Computed values

1. θ-CuGa2: GGA-PBEsol (remark: without LO-TO splitting) highest phonon wavenumber at q = 0 (without LO–TO splitting) 244 1/cm
2. WMoS2Se2 (space group Cm), +3.6% shear strain between [010] and [001]: PBE+D3(BJ) (remark: without LO-TO splitting) highest phonon wavenumber at q = 0 (without LO–TO splitting) 429 1/cm
3. Zr2GeO6 (space group Immm): SevenNet-l3i5 (machine-learned potential) (remark: without LO-TO splitting) highest phonon wavenumber at q = 0 (without LO–TO splitting) 643 1/cm
4. PbSiGe2 (space group P-4m2): PET-MAD-S 1.6 (machine-learned potential) (remark: without LO-TO splitting) highest phonon wavenumber at q = 0 (without LO–TO splitting) 355 1/cm
5. half-Heusler LaPtBi (space group F-43m): LAK (remark: without LO-TO splitting) highest phonon wavenumber at q = 0 (without LO–TO splitting) 121 1/cm
6. Mg3GaN (space group Pm-3m): SevenNet-0 (machine-learned potential) (remark: without LO-TO splitting) highest phonon wavenumber at q = 0 (without LO–TO splitting) 281 1/cm
7. α-Zr (space group P63/mmc), +0.5% uniaxial strain along [0001]: PET-OMAD-S (machine-learned potential) (remark: without LO-TO splitting) highest phonon wavenumber at q = 0 (without LO–TO splitting) 160 1/cm
8. Zn3CS (space group P3m1): MACE-MPA-0 (machine-learned potential) (remark: without LO-TO splitting) highest phonon wavenumber at q = 0 (without LO–TO splitting) 304 1/cm
9. sinoite (Si2N2O), +2% uniaxial deformation along [001], cell otherwise fixed: GGA-PBEsol (remark: without LO-TO splitting) highest phonon wavenumber at q = 0 (without LO–TO splitting) 1057 1/cm
10. CdHgPBr (space group Pmm2): GGA-PBEsol (remark: without LO-TO splitting) highest phonon wavenumber at q = 0 (without LO–TO splitting) 371 1/cm
11. PbFI, nanosheet, +0.75% in-plane biaxial strain: GGA-PBE (remark: without LO-TO splitting) highest phonon wavenumber at q = 0 (without LO–TO splitting) 313 1/cm
12. HfSSe, nanosheet: PET-MAD-S 1.6 (machine-learned potential) (remark: without LO-TO splitting) highest phonon wavenumber at q = 0 (without LO–TO splitting) 304 1/cm
13. Pb2SnI6 (space group P-3m1): r²SCAN+rVV10 (remark: without LO-TO splitting) highest phonon wavenumber at q = 0 (without LO–TO splitting) 144 1/cm
14. MgS (space group P63mc), at 4.5 GPa: GGA-PBEsol (remark: without LO-TO splitting) highest phonon wavenumber at q = 0 (without LO–TO splitting) 446 1/cm [lab value: MgS (Fm-3m) at ambient pressure: highest zone-centre phonon 240 cm⁻¹ (infrared spectroscopy)]
15. LaSc2BiO6 (space group R3): GGA-PBEsol (remark: without LO-TO splitting) highest phonon wavenumber at q = 0 (without LO–TO splitting) 665 1/cm
16. SiGe5P8 (space group Pm): SevenNet-0 (machine-learned potential) (remark: without LO-TO splitting) highest phonon wavenumber at q = 0 (without LO–TO splitting) 458 1/cm
17. SrPbTi2O6 (space group P4mm): GGA-PBEsol (remark: without LO-TO splitting) highest phonon wavenumber at q = 0 (without LO–TO splitting) 760 1/cm
18. anatase TiO2 (space group I41/amd): GGA-PBEsol (remark: without LO-TO splitting) highest phonon wavenumber at q = 0 (without LO–TO splitting) 622 1/cm [lab value: highest zone-centre phonon 639 cm⁻¹ (anatase, powder, Raman)]
19. rutile GeO2 (space group P42/mnm), at 12 GPa: PBEsol+D3(BJ) (remark: without LO-TO splitting) highest phonon wavenumber at q = 0 (without LO–TO splitting) 913 1/cm [lab value: GeO2 (rutile, P42/mnm) at ambient pressure: highest zone-centre phonon 870 cm⁻¹ (single crystal, B2g, Raman)]
20. Li2TaNbO6 (space group R-3), +1.5% biaxial strain in the (0001) plane: GGA-PBE (remark: without LO-TO splitting) highest phonon wavenumber at q = 0 (without LO–TO splitting) 860 1/cm
21. Ti2S3Se (space group P3m1): GFN1-xTB (tight binding) (remark: doubtful: it relaxed to a cell whose proportions differ from the given one's by over 8%; without LO-TO splitting) highest phonon wavenumber at q = 0 (without LO–TO splitting) 303 1/cm
22. WC-type TaN: r²SCAN (remark: without LO-TO splitting) highest phonon wavenumber at q = 0 (without LO–TO splitting) 548 1/cm
23. alpha-Ge: GGA-PBE (remark: without LO-TO splitting) highest phonon wavenumber at q = 0 (without LO–TO splitting) 276 1/cm [lab value: highest zone-centre phonon 301 cm⁻¹ (diamond type, Raman scattering)]
24. Fe3Al (space group Fm-3m): r²SCAN (remark: doubtful; without LO-TO splitting) highest phonon wavenumber at q = 0 (without LO–TO splitting) 357 1/cm